## V4AuC2P (P-6m2)
HSE results
V/N: 11.5 Å³/atom

## CoNbO3 (R-3)
PET-OMat-S (machine-learned potential) results
remark: not the ground state
V/N: 11.6 Å³/atom

## As4HgSn2Zn (I-4)
LDA results
V/N: 25.8 Å³/atom

## Cu2ZnSnS4 (CZTS) (I-42m)
SevenNet-0 (machine-learned potential) results
remark: without LO-TO splitting
maximum zone-center phonon frequency (no LO-TO splitting): 296 cm⁻¹
measured: Cu2ZnSnS4 (I-4): highest zone-centre phonon = 352 cm⁻¹ (single crystal, polarised Raman scattering)

## Co2GaGe (Fm-3m)
revTPSS results
density of electronic states g(E) within roughly 0.2 eV on either side of the Fermi level: 0.351 states/eV per atom
mean magnitude of the group velocity on the Fermi surface: 5.522 10⁵ m/s
electron spin polarization in an energy window around E_F: 36.00 %
largest single-site spin moment (m_max): 0.681 Bohr magnetons

## NbP4TaW2 (P-6m2)
PBEsol+SOC results
density of electronic states g(E) within roughly 0.2 eV on either side of the Fermi level: 0.439 states/eV per atom

## Pd2PtV (P4/mmm)
PBEsol+DMFT results
maximum long-time d-shell magnetic moment in the paramagnetic phase: 1.476 Bohr magnetons
maximum short-time (τ = 0) d-shell moment: 2.297 Bohr magnetons
ratio of the quasiparticle effective mass to the band mass: 2.285

## GeLaNi4 (Cmmm)
HSE results
density of electronic states g(E) within roughly 0.4 eV on either side of the Fermi level: 0.422 states/eV per atom

## MgCN2 (magnesium cyanamide) (R-3m), [11-20]–[1-100] shear strain: +1.5%
HSE results
computed smallest valence-to-conduction band gap at the same k-point: 5.850 eV
strain energy: 0.405 meV per atom
shearing stress (τ): 0.789 GPa

## CuIrZnZr (I-4m2)
LDA results
V/N: 14.7 Å³/atom

## Cl6GeK2 (I4/m)
GGA-PBEsol results
mean electronic dielectric constant ε_∞: 3.056
static refractive index n(0) averaged over directions: 1.748

## CuMgO2 (P4/mmm)
PBEsol+D4 results
density of electronic states g(E) within roughly 0.2 eV on either side of the Fermi level: 0.172 states/eV per atom
mean magnitude of the group velocity on the Fermi surface: 6.574 10⁵ m/s
elastic stiffness c11: 400.9 GPa
elastic stiffness c12: 239.1 GPa
elastic stiffness c13: 5.45 GPa
elastic stiffness c33: 250.2 GPa

## Cs2WOCl5 (I4mm)
GGA-PBEsol results
density of electronic states g(E) within roughly 0.2 eV on either side of the Fermi level: 0.460 states/eV per atom
isotropic shear modulus μ (Hill approximation): 6.26 GPa
VRH Young's modulus: 15.92 GPa
elastic stiffness c11: 19.36 GPa
elastic stiffness c12: 6.32 GPa
elastic stiffness c13: 8.49 GPa

## SrBa3S4 (Cmmm)
mBJ results
hole effective mass m_h* harmonically averaged over directions: 0.756 mₑ

## Y2CdCu3 (P4mm)
LDA results
remark: doubtful: it includes the strain energy of another functional's geometry
enthalpy of formation: -0.16 eV/atom

## GeLa2MoO8 (I-4)
r²SCAN+D3(BJ) results
V/N: 13.5 Å³/atom

## Al5InAs6 (P-31m), -3% uniaxial strain along [1-100], other dimensions held
BEEF-vdW results
density of electronic states g(E) within roughly 0.4 eV on either side of the Fermi level: 0.313 states/eV per atom
strain energy: 6.037 meV per atom
longitudinal stress in uniaxial tension (+) or compression (−): -3.511 GPa

## CsIn2 (Imma)
HSE results
V/N: 37.2 Å³/atom

## AlGa3NP3 (Pmm2)
GFN1-xTB (tight binding) results
bulk modulus K: 73 GPa

## CoITe (Pmmn), at a pressure of 2 GPa
rVV10 results
computed bandgap: 0.00 eV

## Cd3MgS2Te2 (R3m)
PET-OMAD-S (machine-learned potential) results
isotropic shear modulus μ (Hill approximation): 13.85 GPa
VRH Young's modulus: 37.80 GPa
elastic stiffness c11: 69.43 GPa
elastic stiffness c12: 35.98 GPa
elastic stiffness c13: 31.93 GPa
elastic stiffness c33: 79.48 GPa

## Au3BrSe3Te (R3m)
SCAN results
remark: doubtful: it includes the strain energy of another functional's geometry
enthalpy of formation: 0.01 eV/atom

## As2BaBe2 (I4/mmm)
HSE12 results
computed smallest valence-to-conduction band gap at the same k-point: 1.065 eV

## Ru3PtGeSi3 (P4mm)
r²SCAN results
enthalpy of formation: -0.38 eV/atom

## Ba3As2P (P-62m)
GGA-PBEsol results
V/N: 33.8 Å³/atom

## Al2InP3 (Imm2), under biaxial strain of -1.2% in the (001) plane
M05 results
computed smallest valence-to-conduction band gap at the same k-point: 3.436 eV

## AsMg2Rb2Sb (P4mm)
GGA-PBEsol results
lowest zone-centre optic mode frequency (negative when imaginary): 64.18 cm⁻¹

## Cd2MgSe3 (Cmc21), under biaxial strain of -1% in the (001) plane
r²SCAN results
strain energy: 1.456 meV per atom
mean biaxial stress (tension positive): -0.843 GPa

## AlLa2O6Y (R-3)
GGA-PBEsol results
remark: without LO-TO splitting
maximum zone-center phonon frequency (no LO-TO splitting): 678 cm⁻¹

## Cr4NbZr (F-43m)
HSE results
computed bandgap: 0.00 eV

## Cd3SSe2 (P3m1)
MACE-MPA-0 (machine-learned potential) results
V/N: 28.9 Å³/atom

## Sr2LuWO6 (C2/m), +4.5% shear strain between [100] and [010]
GGA-PBEsol results
density of electronic states g(E) within roughly 0.2 eV on either side of the Fermi level: 0.333 states/eV per atom
strain energy: 4.095 meV per atom
shearing stress (τ): 2.305 GPa